Computed values

Within optPBE-vdW, In<sub>4</sub>BiN<sub>3</sub> (P-43m) is found to have a V/N of 21.0 Å³ per atom.
Ti<sub>4</sub>PN<sub>2</sub>S (P-6m2) was studied in HSE06, where its V/N equals 11.9 Å³ per atom.
MgHfCoGa (F-43m) was studied in PBEsol, where its elastic modulus C<sub>44</sub> equals 73.19 GPa, its Poisson's ratio (Voigt–Reuss–Hill average) equals 0.327, its longitudinal wave velocity of the polycrystalline aggregate equals 4.569 km/s, its v<sub>t</sub> (polycrystal) equals 2.316 km/s and its θ<sub>D</sub>^el equals 310.1 K.
Within PET-OMat-S (machine-learned potential), ZnTi2Mo (P4/mmm) (remark: without LO-TO splitting) is found to have a maximum zone-center phonon frequency (no LO-TO splitting) of 270 cm⁻¹.
V<sub>2</sub>Si (I4/mcm) was studied in r2SCAN+SOC, where its E<sub>form</sub> equals -0.47 eV atom⁻¹.
Within r2SCAN, BaMgCu (P4/nmm) is found to have a ρ<sub>ph</sub>(300 K) in the ab plane of 24.08 μΩ·cm, an electron-phonon coupling constant λ of 0.438 and an electronic mean free path ℓ at 300 K of 6.060 nm.
Within PBEsol, Cu<sub>7</sub>Al (Fm-3m) is found to have an intrinsic resistivity at 300 K of 3.5 μΩ·cm.
Within PBEsol, Ca2AsF (Pmmn) is found to have an electron effective mass m* of 0.27 mₑ.
Within r2SCAN, NiPt (C2/m) is found to have a V/N of 13.4 Å³ per atom.
KInH<sub>2</sub> (Cmcm) was studied in PBEsol (remark: doubtful), where its static dielectric constant κ equals 10.1.
Within r2SCANh, TeSe<sub>2</sub> (R-3m) (+1.5% uniaxial strain along [1-100], other dimensions held) (remark: doubtful) is found to have a computed minimum direct band gap of 0.529 eV.
Mg<sub>4</sub>HfGe<sub>3</sub>O<sub>12</sub> (P-1) was studied in PBEsol, where its B<sub>0</sub> equals 192 GPa.
Cd2HgS2Se (P1) was studied in PBEsol, where its E<sub>form</sub> equals -0.41 eV atom⁻¹.
PdSn (P63/mmc) was studied in rSCAN, where its V/N equals 20.1 Å³ per atom. Measurements on PdSn (Pnma) find a volume of 18.74 Å³/atom (diffraction).
Within BEEF-vdW, BaSrCa3Te5 (Cm) is found to have a V/N of 36.9 Å³ per atom.
La2IrTe (R-3m) was studied in HSE03, where its θ<sub>D</sub>^el equals 205.6 K.